First-principles data

Formula & Symmetry & Functional & Average volume per atom [Å3/atom] & experimental value \\
\hline
magnesiochromite (Cr$_2$MgO$_4$) & - & r²SCAN+U & 10 & volume 10.33 Å³/atom (diffraction) \\
As$_2$Mn$_2$Sr & #164 & revPBE+D3 & 21 & - \\